DFT results

According to PBEsol, LaRu₂SiAs (I4mm, no. 107) (-1% equibiaxial strain in (001)) has an atomic volume of 18 Å³ per atom.

At the Tersoff (force field) level, zinc blende GaN (F4̄3m, no. 216) (ε_[111] = +3%, uniaxial) shows an atomic volume of 12 Å³ per atom. When unstrained GaN (P63mc) is measured, the volume is 11.52 Å³/atom (diffraction).

At the r2SCAN+D4 level, BaLaS₂F (P4/nmm, no. 129) (-1% equibiaxial strain in (100)) shows an atomic volume of 26 Å³ per atom.

At the PBEsol level, Ag₂Cd₂I₅Cl (Cm, no. 8) shows an atomic volume of 34 Å³ per atom.